First-principles data

GGA-PBEsol predicts that orthorhombic Ta2CoCu (Amm2) has a density ρ of 14.03 g/cm³, a mean NN distance of 2.523 Å, a cell length a of 3.942 Å, a b-axis length of 3.012 Å, a c lattice constant of 9.658 Å and an average Ta-site bond length (7 nearest neighbors) of 2.612 Å.
GGA-PBEsol predicts that tetragonal Ba2RuTaO6 (P4/mmm) has a density ρ of 8.194 g/cm³, a mean NN distance of 2.152 Å, a cell length a of 4.055 Å, a c lattice constant of 8.044 Å and an average Ba-site bond length (12 nearest neighbors) of 2.863 Å.
GGA-PBEsol predicts that orthorhombic Ti3Mn3InBi (Amm2) (remark: doubtful) has a density ρ of 8.211 g/cm³, a mean NN distance of 2.504 Å, a cell length a of 4.471 Å, a b-axis length of 6.257 Å, a c lattice constant of 9.140 Å and an average Bi-site bond length (12 nearest neighbors) of 2.908 Å.
Experimentally, MoS2 (P63/mmc) has a density of 5.06 g/cm³ (hexagonal, molybdenite, 288 K) and a = 3.2 Å. rev-vdW-DF2 predicts that 2H-MoS2 (P63/mmc) has a density ρ of 4.936 g/cm³, a mean NN distance of 2.412 Å, a cell length a of 3.171 Å, a c lattice constant of 12.37 Å and an average S-site bond length (3 nearest neighbors) of 2.412 Å.
r²SCAN gives tetragonal NbMoO5 (I4mm) a density ρ of 3.503 g/cm³, a mean NN distance of 1.868 Å and a cell length a of 5.230 Å.
GGA-PBEsol predicts that orthorhombic Nb2VRu3Si3 (Amm2) has a density ρ of 8.173 g/cm³, a mean NN distance of 2.474 Å, a cell length a of 3.684 Å, a b-axis length of 10.85 Å, a c lattice constant of 6.344 Å and an average Nb-site bond length (11 nearest neighbors) of 2.789 Å.
GGA-PBEsol gives cubic ZrNbF6 (Fm-3m) (-1.5% biaxial strain in the (001) plane) a density ρ of 3.640 g/cm³, a mean NN distance of 2.037 Å, a shortest bond length from Zr to its first coordination sphere of 2.029 Å, a maximum first-shell bond length around zirconium of 2.062 Å and a strain perpendicular to the (001) plane of 0.235 %.
GGA-PBEsol predicts that elpasolite cesium sodium indium chloride (+0.8% biaxial strain in the (001) plane) has a density ρ of 3.499 g/cm³, a mean NN distance of 2.778 Å, a shortest bond length from Cl to its first coordination sphere of 2.510 Å, a maximum first-shell bond length around chlorine of 2.767 Å and a strain perpendicular to the (001) plane of -0.401 %.
GGA-PBEsol gives tetragonal CsRbNaScF6 (P4/nmm) a density ρ of 4.059 g/cm³, a mean NN distance of 2.251 Å, a cell length a of 6.140 Å and a c lattice constant of 8.688 Å.
r²SCAN gives tetragonal AgCuO (P4322) a density ρ of 6.739 g/cm³, a mean NN distance of 1.913 Å, a cell length a of 4.428 Å, a c lattice constant of 9.423 Å and an average Ag-site bond length (2 nearest neighbors) of 2.112 Å.
In experiments on SrMnO3 (Pm-3m), a = 3.799 Å (polycrystal, 95.8% dense, 170 K, X-ray diffraction). GGA-PBEsol predicts that cubic perovskite strontium manganite (remark: not the ground state) has a density ρ of 5.814 g/cm³, a mean NN distance of 2.052 Å, a cell length a of 3.790 Å and a smallest separation between any manganese atom and another atom of 1.895 Å.
GGA-PBE predicts that orthorhombic ZrWNi (Imma) (spins alternating (010) planes) has a density ρ of 11.20 g/cm³ and a mean NN distance of 2.711 Å.
GGA-PBEsol gives orthorhombic YIn7N8 (Cmmm) a density ρ of 8.154 g/cm³, a mean NN distance of 2.310 Å, a cell length a of 6.624 Å, a b-axis length of 9.327 Å, a c lattice constant of 6.623 Å and an average In-site bond length (6 nearest neighbors) of 2.333 Å.
Experimentally, AlPO4 (I-4) has a = 4.85, c = 6.6 Å (diffraction). Experimentally, AlPO4 (rhombohedral) has a density of 2.56 g/cm³ (298 K). r²SCAN gives AlPO4 (I-4) a density ρ of 2.196 g/cm³, a mean NN distance of 1.562 Å, a cell length a of 4.997 Å, a c lattice constant of 7.385 Å and an average Al-site bond length (4 nearest neighbors) of 1.738 Å.
GGA-PBE gives Na2TaAsO6 (R-3) a density ρ of 6.043 g/cm³, a mean NN distance of 1.974 Å, a cell length a of 5.362 Å, a c lattice constant of 13.17 Å and a mean radius of the first coordination shell around the sodium site of 2.501 Å.
GGA-PBEsol gives CdNi2O4 (Fd-3m) (+1.5% biaxial strain in the (110) plane) a density ρ of 6.403 g/cm³, a mean NN distance of 1.977 Å, a shortest bond length from O to its first coordination sphere of 1.942 Å, a maximum first-shell bond length around oxygen of 2.152 Å and a strain perpendicular to the (110) plane of -1.822 %.